DFT results

gallium phosphide, biaxial ε∥ = +1%, (001) plane
functional: PBEsol
computed band gap: 1.30 eV
experimental value: unstrained GaP (F-43m): band gap 2.26 eV (300 K)

Al₂InN₃ [P3̄m1, No. 164]
functional: GW (G0W0@PBE)
computed band gap: 3.52 eV

ordered Sc₀.₅Ga₀.₅N [P3m1, No. 156], under 10 GPa pressure
functional: TPSS
computed band gap: 2.39 eV

hexagonal Li3P [P63/mmc], +2% biaxial strain in the (11-20) plane
functional: GW (G0W0@PBE)
computed band gap: 1.43 eV

CN₂NbTa₂ [P6̄m2, No. 187], lattice fixed to that of NbW₂CN₂
functional: PBE
computed band gap: 0.00 eV

LiBO2 [I-42d], +0.75% biaxial strain in the (001) plane
functional: PBEsol
computed band gap: 7.20 eV
experimental value: unstrained LiBO2 (P21/c): optical gap 7.56 eV (vacuum-UV transmission cutoff)

ordered Sn₀.₂₅Si₀.₇₅ [Fmm2, No. 42], +1% (001) biaxial strain, out-of-plane dimension fixed
functional: optB88-vdW
computed band gap: 0.15 eV

rutile germanium dioxide
functional: PBEsol+D3(BJ)
computed band gap: 1.34 eV
experimental value: band gap 4.68 eV (rutile)

double perovskite cesium sodium bismuth chloride
functional: r2SCAN
computed band gap: 4.21 eV
experimental value: optical gap 3.1 eV (powder, diffuse reflectance)

vacancy-ordered double perovskite rubidium hexachloroplatinate
functional: r2SCAN
computed band gap: 2.12 eV

rock-salt NaF [Fm-3m]
functional: B3LYP
computed band gap: 8.69 eV
experimental value: band gap 11.5 eV (approximate)

BaCa₂Sb₂ [P3̄m1, No. 164]
functional: PBEsol
computed band gap: 1.09 eV